First-principles data

## Cd3Be2Se4Te (space group Imm2)
PBEsol results
reciprocal of the direction-averaged inverse hole effective mass: 0.521 mₑ

## cubic Ag2HfSO6 (space group Fm-3m)
r²SCAN results
computed min. direct gap: 2.809 eV

## tetragonal NiMn (space group P4/mmm)
LDA results
mean atomic volume: 10.4 Å³ per atom
expt.: volume = 11.89 Å³/atom (diffraction)

## CuCN (space group P6mm), -1.2% biaxial strain in the (11-20) plane
r²SCAN results
remark: doubtful
m_e*: 0.33 mₑ

## tetragonal Sc2CrNi9 (space group P4/mmm)
AM05+SOC results
D(E) averaged from about 0.4 eV below to about 0.4 eV above E_F: 0.967 states/eV per atom
largest local spin magnetic moment μ_spin: 1.287 μ_B
magnitude of the largest atomic orbital magnetic moment: 0.015 μ_B

## monoclinic Sr2Ir2Al7Cd (space group P2/m)
HSE06 results
ΔH_f: -0.55 eV/atom

## monoclinic HfSeTe (space group P2_1/m)
SevenNet-l3i5 (machine-learned potential) results
remark: doubtful: it includes the strain energy of another functional's geometry
ΔH_f: -1.09 eV/atom

## Sr4WSnO8 (space group P4/mmm), +4.5% uniaxial strain along [100]
r²SCAN results
mean atomic volume: 14.9 Å³ per atom

## tetragonal Zr4MoN4 (space group I4/m)
SCAN results
D(E) averaged from about 0.2 eV below to about 0.2 eV above E_F: 0.207 states/eV per atom

## trigonal CoIr2In3 (space group P-3m1)
r²SCAN results
remark: doubtful; without LO-TO splitting
ω_max(Γ): 178 1/cm

## cubic Mg4Nb4FeRu3Ni4 (space group P-43m)
r²SCAN results
mean atomic volume: 14.3 Å³ per atom

## CrTiH5 (space group Immm)
r²SCAN results
net magnetic moment μ: 0.42 μB/atom